First-principles data

CHGNet 0.3.0 (machine-learned potential) predicts that tetragonal lithium nickel oxide (space group P4/mmm) (cell parameters taken from LiTiO$_{2}$) has a VRH shear modulus G of 40.12 GPa, a polycrystalline Young's modulus (Hill) of 106.1 GPa, a C$_{11}$ of 145.3 GPa, a C$_{12}$ of 66.58 GPa, a C$_{13}$ of 71.49 GPa and a C$_{33}$ of 198.0 GPa.

PBE0@PBE predicts that cubic potassium hexabromoselenate (space group Fm$\bar{3}$m) ((001) biaxial strain, ε$_{∥}$ = +1%, ε$_{⊥}$ = 0) has a theoretical electronic band gap of 3.12 eV.

DFT-LDA predicts that ZrNbSe4 (space group P-3m1) has a D(E) averaged from about 0.2 eV below to about 0.2 eV above E$_{F}$ of 0.483 states/eV per atom.

DFT (r2SCAN) gives monoclinic K$_{6}$Si$_{2}$O$_{7}$ (space group P2$_{1}$/c) (under 16 GPa pressure) an a of 5.890 Å, a cell length b of 8.459 Å, a unit-cell parameter c of 10.03 Å, a ρ of 3.240 g/cm^3, an avg. NN distance r$_{NN}$ of 1.953 Å and a shortest K–X distance (X in the first shell) of 2.425 Å.

As measured, Li6NBr3 (Fm-3m) has a volume of 17.59 Å³/atom (diffraction). DFT-LDA gives tetragonal Li$_{6}$NBr$_{3}$ (space group I4/m) (starting from the I4/m structure) a mean atomic volume of 16.2 Å^3/atom.

r²SCAN+rVV10 gives rhombohedral Hf$_{2}$NbCr$_{2}$N$_{5}$ (space group R3m) (-3% equibiaxial strain in (0001)) a net magnetic moment μ of 0.49 μ_B/atom.

LAK predicts that trigonal lithium niobate (initial symmetry: Cc (No. 9)) (remark: doubtful: it includes the strain energy of another functional's geometry) has an energy difference ΔE with respect to the C2/m phase of -83.02 meV per atom.

DFT (PBEsol) predicts that tetragonal Ni$_{3}$Fe (space group I4/mmm) (-2.4% equibiaxial strain in (001)) has a theoretical electronic band gap of 0.00 eV.

PET-MAD-S 1.6 (machine-learned potential) predicts that trigonal B$_{3}$NPAs (space group P3m1) has a VRH shear modulus G of 102.7 GPa, a polycrystalline Young's modulus (Hill) of 260.8 GPa, a C$_{11}$ of 293.2 GPa, a C$_{12}$ of 177.1 GPa, a C$_{13}$ of 66.20 GPa and a C$_{33}$ of 502.1 GPa.

DFT-LDA predicts that monoclinic Ti$_{4}$W$_{3}$IrSi$_{8}$ (space group Pm) has a D(E) averaged from about 0.4 eV below to about 0.4 eV above E$_{F}$ of 0.630 states/eV per atom.

DFT (PBE) predicts that SiC7 (space group P-43m) (-1% biaxial strain in the (001) plane) has a total energy per atom referenced to zero strain of 3.600 meV per atom and a ⟨σ$_{∥}$⟩ (tension positive) of -8.240 GPa.

BLYP gives monoclinic HfWO$_{4}$ (space group Pc) (sheared by +2.25% between the [001] and [010] axes) (remark: doubtful: the average over energy may be far from the value at the Fermi level itself, and can even change the other way) a D(E) averaged from about 0.4 eV below to about 0.4 eV above E$_{F}$ of 0.356 states/eV per atom.

DFT-LDA predicts that monoclinic RuCoNi$_{2}$ (space group Cc) (+2.4% strain applied along the [100] axis) has a D(E) averaged from about 0.2 eV below to about 0.2 eV above E$_{F}$ of 1.589 states/eV per atom, a spin polarization ratio near the Fermi energy of -28.21 % and a maximum local spin moment of 1.470 μB.

DFT (r2SCAN) predicts that tetragonal ordered CdS$_{0.5}$Te$_{0.5}$ (space group P4/mmm) has a D(E) averaged from about 0.2 eV below to about 0.2 eV above E$_{F}$ of 0.137 states/eV per atom.

optB88-vdW predicts that rhombohedral K$_{4}$ZnBiAs (space group R3m) (-1% equibiaxial strain in (10$\bar{1}$0)) has a theoretical smallest valence-to-conduction band gap at the same k-point of 0.495 eV.

DFT (PBEsol) predicts that trigonal Cu$_{2}$GaAl$_{2}$ (space group P3m1) (under 2 GPa pressure) has a volumetric strain of -1.828 %.